Calculated properties

1. HfPd3 (space group #221): r²SCAN E_f -0.9 eV per atom [measured: HfPd3 (P63/mmc): formation enthalpy -354 kJ/mol]
2. RhIrGa2 (space group Fm-3m): r²SCAN E_f -0.6 eV per atom